* Al3Mo2 (space group Fdd2): HISS+SOC calculated band-gap energy 0.00 eV
* AuSrSi2P3 (space group P21/m): HSE06 hybrid DFT calculated band-gap energy 1.19 eV
* HfTi5N6 (space group P-3m1): HISS calculated band-gap energy 0.00 eV
* NbFeSb (space group F-43m), -3% biaxial strain in the (001) plane: M11 calculated band-gap energy 5.72 eV; vs observed: unstrained NbFeSb (F-43m): band gap 0.51 eV (at an unstated temperature, from high-temperature transport measurements)
* CsAu (space group Cmcm): WC calculated band-gap energy 0.18 eV; vs observed: CsAu (CsCl type, Pm-3m): optical gap 2.6 eV (298 K)
* TiZr3Se2Te6 (space group P2/m): mBEEF calculated band-gap energy 0.00 eV
* Ni5SbTe2 (space group I4/mmm), at 4 gigapascals: HSE06 hybrid DFT calculated band-gap energy 0.00 eV
* NbCaNO2 (space group P4mm): HSE06 hybrid DFT calculated band-gap energy 3.28 eV; vs observed: NbCaNO2 (alloy, Pnma): band gap 2.1 eV (optical absorption edge)
* K4HClBr2 (space group P2/m), (001) biaxial strain, ε∥ = +2.25%, ε⊥ = 0: M06-SX calculated band-gap energy 4.83 eV
* ScMgNO (space group P4/mmm): HSE06 hybrid DFT calculated band-gap energy 1.98 eV
* NiC2N2SeS (space group Cm): HSE06 hybrid DFT calculated band-gap energy 2.35 eV
* In2MgTe4 (space group P-42m): BLYP calculated band-gap energy 0.59 eV
* GaAlN2 (space group R-3m): HSE06 hybrid DFT calculated band-gap energy 3.75 eV
* beta-CuCNS (space group R3m): r2SCAN-L calculated band-gap energy 2.27 eV; vs observed: optical gap 3.6 eV (β, p-type, absorption edge at 345 nm, diffuse reflectance)
* CsAuF6 (space group R-3m): HSE06 hybrid DFT calculated band-gap energy 4.75 eV
* PtPd3Sc2 (space group R-3m): HSE06 hybrid DFT calculated band-gap energy 0.00 eV
* Ti5ZrO3 (space group P31m): DFT (PBEsol) calculated band-gap energy 0.00 eV
* Na2LiTlI4 (space group Cmmm): HSE06 hybrid DFT calculated band-gap energy 3.55 eV
* BiCdSrF (space group P4/nmm), under uniaxial strain of -2% in the [110] direction: vdW-DF2 calculated band-gap energy 0.29 eV
* Ba4SSe3 (space group Cmmm), -2.4% biaxial strain in the (100) plane: B1WC calculated band-gap energy 2.80 eV
* PbCl4 (space group C2/c), at 3 GPa: HSE06+D3(BJ) calculated band-gap energy 2.82 eV
* AlSiTe3 (space group C2/m): GW (G0W0@r2SCAN) calculated band-gap energy 1.88 eV
* InAlB2N4 (space group I-42m): HSE06 hybrid DFT calculated band-gap energy 4.14 eV
* TlNa3I4 (space group Cmmm): DFT-LDA calculated band-gap energy 2.88 eV